First-principles data

Compound  Symmetry  Case  Theory  Remark  Result  measured
Rb₄CaBiI₃  P4/nmm  -  r2SCAN+rVV10  -  mean atomic volume 47.4 Å3/atom  -
Ca₄Cu₃Ga  Pm  -  DFT (r2SCAN)  -  shear modulus G 18 GPa; modulus of elasticity 46 GPa  -
CsTi₆InSnBi₄  R3m  -  r2SCAN+rVV10  -  mean atomic volume 26.4 Å3/atom  -
Hf₂SnV₅S₁₂  P1̄  -  DFT (r2SCAN)  -  volumetric mass density 4.54 g/cm³; E_hull (compound itself excluded from the hull) 47 meV per atom; atomization energy per atom 5.05 eV per atom  -
vanadia (V₂O₅)  Pnnm  -  DFT (r2SCAN)  -  mean atomic volume 13.0 Å3/atom  V2O5 (Pmmn): volume = 12.80 Å³/atom (292 K, diffraction)
CuMg₃₂V₇O₄₀  P4/m  -  r2SCAN+U  -  volumetric mass density 4.02 g/cm³; E_hull (compound itself excluded from the hull) 43 meV per atom  -
SrRhGe₃  P4/nmm  -  DFT (r2SCAN)  the magnetic order is undecided  largest atomic magnetic moment 0.33 μ_B; saturation magnetic polarisation Js 0.00 T; absolute value of the spin polarization at EF 0.00 %; energy by which FM order is favored over the best competing order 0.0 meV per magnetic atom  -
Ba3Si6O12N2  Cm  (20-1) surface  DFT (r2SCAN)  perhaps lowered by a distortion  surface energy γ 0.91 J/m²  -
Sc₃AlO₆  R3  -  DFT (r2SCAN)  -  net magnetic moment μ 0.00 μB/atom  -
KU2S2F4  I4/mmm  (100) surface  DFT (r2SCAN)  -  work function 3.54 eV  -
IrPt₃Si₂  P6̄2m  -  DFT (r2SCAN)  -  volumetric mass density 15.99 g/cm³; E_hull (compound itself excluded from the hull) 218 meV per atom; atomization energy per atom 6.15 eV per atom; DOS at EF 0.51 per eV per atom  -
Ba₁₂Ga₃AlTe₂O₂₄  Amm2  -  G0W0@r2SCAN  -  computed QP gap at the G0W0 level 4.53 eV  -
Tl₃AgI₄  Pmmn  -  r2SCAN+rVV10  -  bulk modulus B 16 GPa  -
BaSr₂Ca₂Si₂N₆  C2/c  -  hybrid DFT (HSE06)  -  computed band gap 2.80 eV  -
Zn₂RuCl₆  C2/m  -  r2SCAN+rVV10  -  enthalpy of formation -1.16 eV per atom  -
(100)-oriented Cs₈Li₅Cu₃Te₈ surface  Pm  -  HSE06, as a correction to r2SCAN+rVV10  about 1.2 eV less on a face of like energy  HSE06-calculated ionization energy (IE) 3.15 eV; electron affinity χ of the lowest-energy surface calculated with HSE06 0.82 eV  -
Hf₃Ti₃Ru₈Sn₂  Pm3̄m  -  r2SCAN+rVV10  -  net magnetic moment μ 0.00 μB/atom  -
(130)-oriented BaLa₂O₄ surface  Cmcm  -  RPBE  -  RPBE adsorption energy of H₂O -0.70 eV  -
LiCu₂AsS₄  I4̄  -  HSEsol  -  mean atomic volume 18.2 Å3/atom  -
Zn₄HfS₆  P2/m  -  r2SCAN+rVV10  -  mean atomic volume 20.8 Å3/atom  -
AuHf₄Te₈  P3̄m1  -  DFT (r2SCAN)  -  net magnetic moment μ 0.00 μB/atom  -
RbTl₃Cl₂F₂  R3̄m  interstitial H  the study of a defect in DD-RSH-CAM (with r2SCAN+rVV10's lattice and size correction)  -  interstitial H donor level below the CBM (DD-RSH-CAM) 0.61 eV; acceptor charge transition level (CTL) of the defect above EV in DD-RSH-CAM 3.51 eV; depth of the deepest CTL from the closest band edge (DD-RSH-CAM functional) 0.61 eV; formation energy of interstitial H⁺ with the Fermi level at the valence band maximum (DD-RSH-CAM, H₂ gas reference) -2.28 eV  -
In₄TaF₉  P4̄3m  -  r2SCAN+rVV10  -  computed band gap 1.24 eV  -
SnGe₄O(AsO₄)₆  R3̄  -  r2SCAN+rVV10  -  electron band mass 0.47 m0  -
VBO₄  I4₁/amd  -  hybrid DFT (HSE06)  -  computed minimum direct band gap 2.43 eV  -
MgGa₂Te₄  Pc  -  derived from HSE06, and from the study of doping limits (r2SCAN, against HSE06's band edges)  -  energy span from the hole-doping limit to the electron-doping limit 0.79 eV  -
TlAgMgCdSe₄  I4̄  -  DFT (r2SCAN)  -  volumetric mass density 5.60 g/cm³; E_hull (compound itself excluded from the hull) 16 meV per atom; atomization energy per atom 2.90 eV per atom  -
Ti₃O₃N₂  Cmcm  -  DFT (r2SCAN)  -  bulk modulus B 198 GPa  -
Mg₃Nb₂O₈  C2/m  -  DFT (r2SCAN)  -  shear modulus G 57 GPa; modulus of elasticity 147 GPa  -
Ti9C6Sb2Cl4  C2/m  -  DFT (r2SCAN)  -  volumetric mass density 4.85 g/cm³; E_hull (compound itself excluded from the hull) 150 meV per atom; atomization energy per atom 5.72 eV per atom; DOS at EF 0.39 per eV per atom  -
Mg2HgZn2Se5  I-4m2  -  hybrid DFT (HSE06)  -  computed minimum direct band gap 1.92 eV; computed E_gap with SO coupling 1.80 eV  -
PbBi₃Ge₅O₁₄(AsO₄)  P1  -  r2SCANh  -  computed band gap 4.06 eV  -